| compound | space group | case | functional | remark | result | experimental value |
|---|---|---|---|---|---|---|
| LuVAsO | #51 | - | HSE06 | - | largest spin moment on one atom 2.181 μB | - |
| fluorite calcium fluoride | - | - | MACE-MPA-0 (machine-learned potential) | - | volume 14.1 Å³ per atom | volume 13.59 Å³/atom (diffraction) |
| Ti3Mo3C4 | P3m1 | - | mBEEF | doubtful: it includes the strain energy of another functional's geometry | energy of formation -0.24 eV per atom | - |
| Re6CoNi | #187 | - | PBEsol | - | reflectance at 589 nm 65.62 %; refractive index at 193 nm 1.211 | - |
| MgPbMn2Te4 | #160 | - | HLE17 | not the ground state | net moment 1.25 μB per atom | - |
| BaPt3Cu2 | #191 | - | r2SCAN | - | computed band gap 0.00 eV | - |
| cubic perovskite potassium tantalate | - | biaxial ε∥ = +1%, (110) plane | GLLB-SC | - | computed smallest direct gap 4.885 eV | unstrained KTaO3 (Pm-3m): smallest direct gap 4.35 eV (single crystal, spectroscopic ellipsometry) |
| V2CrCu | #123 | - | HSE06 | - | elastic constant C13 171.7 GPa; elastic constant C33 313.2 GPa; elastic constant C44 86.99 GPa; Poisson's ratio (Hill average) 0.344; longitudinal speed of sound in a polycrystal 6.561 km/s; transverse speed of sound in a polycrystal 3.200 km/s | - |
| LaRhSiP | #129 | - | HSE06 | - | density of states within about 0.2 eV of the Fermi level 0.315 states/eV per atom; shear modulus (Hill average) 62.36 GPa; Young's modulus (Hill average) 157.1 GPa; elastic constant C11 209.3 GPa; elastic constant C12 96.71 GPa; elastic constant C13 51.14 GPa | - |
| LaYAl2O6 | #44 | - | r2SCAN | - | mean electron mass 0.77 electron masses | - |
| Sr4CaO5 | I4/m | - | r2SCAN | - | volume 16.6 Å³ per atom | - |
| 2H beta-CuCNS | - | - | RPA@r2SCAN | - | energy of formation 0.14 eV per atom | - |